Computed values

r2SCAN+D3(BJ) predicts that TaSe2 (R-3m) has a V/N of 22.4 A^3/atom. As measured, TaSe2 (P63/mmc) has a volume of 21.67 Å³/atom (diffraction).
HSE06 gives Bi2O2Se (I4/mmm) an a of 3.876 Å, a lattice constant c of 12.24 Å, a density of 9.549 g cm⁻³, a mean NN distance of 2.504 Å, a shortest bond length from Se to its first coordination sphere of 3.282 Å and a distance from Se to its farthest first-shell neighbor of 3.876 Å. Experiment gives it a = 3.89 Å (body-centred tetragonal layered, X-ray diffraction).
r²SCAN gives La4Pd3Rh (P-1) a density of states within about 0.4 eV of the Fermi energy of 0.684 states/eV per atom.
r²SCAN predicts that Sc4RhAu2Ga (R-3m) (at a pressure of 1.5 GPa) has a density of states within about 0.2 eV of the Fermi energy of 0.584 states/eV per atom.